First-principles data

TiMoSe$_2$Te$_2$ [P2/m], on the lattice of HfTiSe2Te2 by DFT (LDA) → calculated E$_g$ 0.00 eV
HfY$_2$MgO$_6$ [R-3] by PET-OMAD-S+D3(BJ) (machine-learned potential) → lowest optical phonon frequency at Γ (imaginary shown as negative) 121.7 cm^-1, lattice thermal conductivity at 300 K, averaged over x, y and z 2.939 W/mK, phonon thermal conductivity κ$_{ph}$ in the plane normal to c at 300 K 3.541 W/mK, c-axis κ$_{lat}$ at 300 K 1.736 W/mK, isotropic average of the lattice thermal conductivity tensor at 300 K in the absence of isotopic disorder 2.944 W/mK
Ti8CN [Fm-3m] by DFT-HSE06 → formation energy from the elements -0.56 eV atom⁻¹
InAgMg$_2$Se$_4$ [I-42m], at 4 GPa by r2SCAN0 → calculated direct gap E$_g$,dir 3.335 eV
KRbBr$_2$F$_2$ [Cmcm], +3% biaxial strain in the (100) plane by DFT-HSE06 → calculated direct gap E$_g$,dir 3.295 eV
Cs2K2OIBr [I4mm] by r2SCAN+D3(BJ)-ATM (remark: doubtful) → directionally averaged hole effective mass (harmonic mean) 2.219 mₑ
zinc blende MgSe, -0.75% biaxial strain in the (110) plane by MS1 → cell volume per atom 26.3 Å3/atom
RuV$_2$Ti [F-43m], at 6 GPa by AM05 → cell volume per atom 13.2 Å3/atom
ZnNaCl$_3$ [R-3] by MACE-MPA-0 (machine-learned potential) (remark: without LO-TO splitting) → highest optical phonon frequency at Γ 240 cm^-1
InGa4N5 [R3m] by PET-MAD-S 1.6+D3(BJ) (machine-learned potential) (remark: without LO-TO splitting) → highest optical phonon frequency at Γ 736 cm^-1
CoSb3 [Im-3], at 1.5 GPa by DFT (LDA) → calculated direct gap E$_g$,dir 0.348 eV [measured: CoSb3 (skutterudite, Im-3) at ambient pressure: band gap = 0.2 eV (approximate value)]
Cd$_2$K$_2$STe$_2$ [C2/m] by DFT-HSE06 → calculated E$_g$ 2.36 eV
PbS [P2$_1$/m], at 3 GPa by PET-OMAD-S (machine-learned potential) → cell volume per atom 26.1 Å3/atom [measured: PbS (Fm-3m) at ambient pressure: volume = 25.98 Å³/atom (200 K, diffraction)]
TaNb2Co2Mo [Cmmm], on the lattice of TaNb2W2Mo by DFT-HSE06 → net magnetic moment μ 0.58 μ_B/atom
ZrTiAg [P4/mmm] by DFT-r2SCAN → intrinsic resistivity at 300 K 35.3 micro-ohm cm
SnZnAuTi [Pmmm] by vdW-DF → cell volume per atom 19.0 Å3/atom
Ga$_4$ZnSr [P6/mmm] by AM05 → mean density of states in a window of roughly ±0.2 eV centred on E$_F$ 0.418 states/eV per atom
Al4AsSb3 [P3m1] by DFT (LDA) → directionally averaged hole effective mass (harmonic mean) 0.231 mₑ, modulus of rigidity (Hill average) 33.05 GPa, VRH-averaged elastic modulus E 83.67 GPa, elastic stiffness constant C$_{11}$ 107.8 GPa, elastic stiffness constant C$_{12}$ 39.18 GPa
Ba2AsCl [R-3m] by DFT (LDA) → formation energy from the elements -1.80 eV atom⁻¹
B3N2As [I-4m2], at 5 GPa by HSE12s → calculated E$_g$ 1.62 eV
Y$_4$GaInN$_6$ [Cm] by DFT-r2SCAN (remark: without LO-TO splitting) → highest optical phonon frequency at Γ 650 cm^-1
Ir$_5$Cr [Cmmm], on the lattice of CrCu5 by DFT-HSE06 → calculated E$_g$ 0.00 eV
AlGa$_2$AsSb$_2$ [I-4m2] by PET-OMat-S (machine-learned potential) → lowest optical phonon frequency at Γ (imaginary shown as negative) 29.72 cm^-1
TaAsO$_5$ [P4/nmm], -3.6% uniaxial strain along [110], other dimensions held by DFT-PBEsol → E$_{strain}$ 11.99 meV per atom, uniaxial normal stress (compression negative) -8.446 GPa